Computed values

formula  space group  case  functional  remark  highest Γ-point phonon frequency [cm⁻¹]  experiment
tetragonal strontium lanthanum indium oxide (SrLaInO$_4$)  I4mm, #107  -  MACE-MPA-0 (machine-learned potential)  without LO-TO splitting  666  -
ZnSiN2  P3m1  at 9 GPa  LDA  without LO-TO splitting  1058  -
SnGeO4  P-421m  -  PBE  without LO-TO splitting  752  -
orthorhombic lanthanum orthotantalate  Pmn2$_1$, #31  cell parameters taken from LuTaO$_4$  PBEsol  without LO-TO splitting  895  unstrained LaTaO4 (P21/c): highest zone-centre phonon 832 cm⁻¹ (polycrystal, 97.5% dense, infrared reflectivity fit)
hexagonal titanium(III) phosphide  P6$_3$/mmc, #194  -  MACE-MPA-0 (machine-learned potential)  without LO-TO splitting  350  -
tetragonal intermetallic Zr$_4$IrCu$_3$  P4/mmm, #123  -  RPBE  without LO-TO splitting  207  -
orthorhombic zirconium titanium vanadium nitride (ZrTi$_2$V$_2$N$_5$)  Immm, #71  -  SevenNet-l3i5 (machine-learned potential)  without LO-TO splitting  583  -
cubic intermetallic Zn$_3$In  Pm-3m, #221  -  PBEsol  without LO-TO splitting  161  -
rhombohedral rubidium bismuth oxide (RbBiO$_2$)  R-3m, #166  -  PBE+D3(BJ)  without LO-TO splitting  384  -
hcp Ta  P63/mmc  -  SevenNet-0 (machine-learned potential)  without LO-TO splitting  98  -
indium monophosphide  -  (001) plane strained biaxially by -1.5%  GFN1-xTB (tight binding)  without LO-TO splitting  341  unstrained InP (zinc blende (B3), F-43m): highest zone-centre phonon 306.9 cm⁻¹ (confocal micro-Raman)
orthorhombic indium gallium phosphide (In$_2$GaP$_3$)  Imm2, #44  -  PBEsol  without LO-TO splitting  361  -
B4P3N  P-43m  -  LDA  without LO-TO splitting  886  -
monoclinic cadmium zinc telluride (Cd$_5$Zn$_3$Te$_8$)  Cm, #8  -  PET-MAD-S 1.6 (machine-learned potential)  without LO-TO splitting  183  -
rhombohedral bismuth arsenide  R3m, #160  -  PW91  without LO-TO splitting  153  -
monoclinic B$_6$N$_5$Sb  Cm, #8  -  GFN1-xTB (tight binding)  without LO-TO splitting  1060  -
RbO  Immm  -  PBE  without LO-TO splitting  790  highest zone-centre phonon 782 cm⁻¹ (powder, Raman)
wurtzite aluminium antimonide  -  -  PBE  without LO-TO splitting  311  AlSb (F-43m): highest zone-centre phonon 319 cm⁻¹ (infrared reststrahlen reflectivity)
hexagonal tungsten(IV) sulfide  P6$_3$/mmc, #194  (0001) plane strained biaxially by -2.4%  optB86b-vdW  without LO-TO splitting  443  unstrained WS2 (P63/mmc): highest zone-centre phonon 438.3 cm⁻¹ (powder, 300 K, infrared reflectance)
CuAu-ordered copper indium disulfide  P-4m2, #115  under uniaxial strain of -2% in the [100] direction  PBEsol  without LO-TO splitting  307  unstrained CuInS2 (I-42d): highest zone-centre phonon 328 cm⁻¹ (infrared spectroscopy)
trigonal Al$_2$C$_3$N$_3$Zr$_8$  P-3m1, #164  -  MACE-MPA-0 (machine-learned potential)  without LO-TO splitting  553  -
1T-platinum(IV) selenide  -  under an applied pressure of 2 GPa  LDA  without LO-TO splitting  222  -
tin(II) selenide  -  free-standing 2D crystal  RPBE  without LO-TO splitting  153  -
trigonal niobium aluminum nitride (NbAlN$_2$)  P-3m1, #164  (0001) plane strained biaxially by +2.4%  MACE-MPA-0 (machine-learned potential)  without LO-TO splitting  614  -
B1 zirconium(IV) carbide  -  under an applied pressure of 10 GPa  PBE  without LO-TO splitting  458  ZrC (Fm-3m) at ambient pressure: zone-centre TO phonon 13 THz, or 434 cm⁻¹ (zone-centre optical mode, TO and LO not distinguished)
Pt2Si  I4/mmm  +3.6% uniaxial strain along [100]  CHGNet 0.3.0 (machine-learned potential)  without LO-TO splitting  216  -
tetragonal indium scandium nitride (InScN$_2$)  P-4m2, #115  -  PET-OMAD-S (machine-learned potential)  without LO-TO splitting  586  -
hexagonal MoSeTe  P-6m2, #187  -  PET-OMat-S+D3(BJ) (machine-learned potential)  without LO-TO splitting  337  -
rhombohedral BePb$_3$S$_3$Se  R3m, #160  -  PET-OMAD-S (machine-learned potential)  without LO-TO splitting  410  -
Ca2ZrTiO6  P4/mmm  -  SevenNet-l3i5 (machine-learned potential)  without LO-TO splitting  797  -
SnSi9  I-4m2  -  GFN1-xTB (tight binding)  without LO-TO splitting  458  -
tetragonal intermetallic TaNbRu$_2$  P4/mmm, #123  -  PBEsol  without LO-TO splitting  204  -